2H-AlN, -0.8% equibiaxial strain in (10-10) | PBE+D3(BJ) | volume per atom: 10 Å³/atom; vs measured: unstrained AlN (P63mc): volume 10.43 Å³/atom (diffraction)